According to HSE06@PBE, a film with its surfaces parallel to the (110) planes of gallium(III) nitride (about 8 Å thick) has a calculated minimum direct band gap of 2.932 eV.

At the GGA-PBEsol level, the (010) surface of Si2N2O (Cmc21) (8.3 Å film) shows a calculated minimum direct band gap of 3.261 eV.

As measured, GaTe (C2/m) has a band gap of 1.67 eV (nanostructure, 4 layers, room-temperature photoluminescence peak). According to r2SCAN+D3(BJ), a 2D sheet of monoclinic gallium(II) telluride (C2/m, no. 12) (2 layers) has a calculated minimum direct band gap of 1.690 eV.

According to HSE06@PBE, a film with its surfaces parallel to the (0001) planes of trisilicon tetranitride (about 7 Å thick) has a calculated minimum direct band gap of 3.322 eV.

According to GGA-PBE, the (110) surface of BeZnO2 (I-42d) (4.6 Å film) has a calculated minimum direct band gap of 2.797 eV.

When bulk GaSe (P63/mmc) is measured, the smallest direct gap is 1.97 eV (powder, diffuse reflectance). At the HSE level, a 2D sheet of beta-gallium(II) selenide (1 layer) shows a calculated minimum direct band gap of 3.056 eV.

According to rev-vdW-DF2, a 2D sheet of ScGe2SbS5 (P3m1, no. 156) (1 layer) has a calculated minimum direct band gap of 0.891 eV.

At the HSE06@PBE level, a sheet of LiO4I (I41/a) (1 layer) shows a calculated minimum direct band gap of 5.018 eV.